First-principles data

[B3LYP] orthorhombic FeRuGa6 [Pmn2_1]: atomic volume = 17.3 Å³/atom
[r2SCAN meta-GGA] tetragonal TaAsO5 [P4/nmm], uniaxial strain ε = -3.6% along [110]: atomic volume = 12.6 Å³/atom
[r2SCAN+D3(BJ)+SOC] InScAl3N5 [R3m], +2.4% uniaxial strain along [0001]: atomic volume = 12.3 Å³/atom
[DFT-LDA] tetragonal SrAg2Se2 [I4/mmm]: atomic volume = 21.7 Å³/atom
[SevenNet-l3i5 (machine-learned potential)] tetragonal HfCuGe [P4/nmm]: atomic volume = 16.2 Å³/atom
[rVV10] HfSn2S3Se3 [R3]: atomic volume = 25.4 Å³/atom
[vdW-DF3-opt2] Mg2Zn2STe3 [Cm]: atomic volume = 28.3 Å³/atom
[r2SCAN meta-GGA] tetragonal TiVAl2 [I4/mmm]: atomic volume = 15.0 Å³/atom
[vdW-DF-cx] trigonal Ca2Zn3 [P-3m1]: atomic volume = 23.7 Å³/atom
[MACE-MPA-0 (machine-learned potential)] trigonal InGaSbAs [P3m1]: atomic volume = 30.0 Å³/atom
[r2SCAN meta-GGA] cubic MgNbRuIr [F-43m]: atomic volume = 15.2 Å³/atom
[rVV10] rhombohedral GeBi2Te4 [R-3m]: atomic volume = 33.9 Å³/atom; vs experiment: volume = 29.61 Å³/atom (diffraction)
[HSE06 hybrid DFT] Cd2SiO4 [I4/mmm]: atomic volume = 10.4 Å³/atom
[HSE06 hybrid DFT] tetragonal Ta2AuZn [P4/mmm]: atomic volume = 16.6 Å³/atom
[r2SCAN+D3(BJ)+SOC] trigonal Ti3VC2As2 [P3m1]: atomic volume = 12.6 Å³/atom
[SevenNet-0 (machine-learned potential)] tetragonal TaIr3Al2 [P4/mmm]: atomic volume = 14.4 Å³/atom
[PET-OMAD-S (machine-learned potential)] orthorhombic BAl2P3 [Immm]: atomic volume = 13.8 Å³/atom
[HSE06 hybrid DFT] rhombohedral MgCdSSe [R3m]: atomic volume = 25.8 Å³/atom
[HSE06 hybrid DFT] tetragonal MoNi2Ru [P4/mmm]: atomic volume = 12.3 Å³/atom
[PET-OMAD-S (machine-learned potential)] BaO [P42/mnm]: atomic volume = 26.8 Å³/atom
[r2SCAN meta-GGA] monoclinic Nb4AsP3 [C2], biaxially strained by -0.75% in the (001) plane: atomic volume = 16.2 Å³/atom
[BEEF-vdW] rhombohedral Sn3Ge4S3Se4 [R3m] (remark: doubtful: it relaxed to a cell whose proportions differ from the given one's by over 8%): atomic volume = 26.1 Å³/atom
[r2SCAN+D3(BJ)-ATM] tetragonal HfTiAu2 [P4mm], biaxially strained by -2.25% in the (001) plane: atomic volume = 17.6 Å³/atom
[SCAN+rVV10] IrAg2Cu3 [P2/m]: atomic volume = 13.4 Å³/atom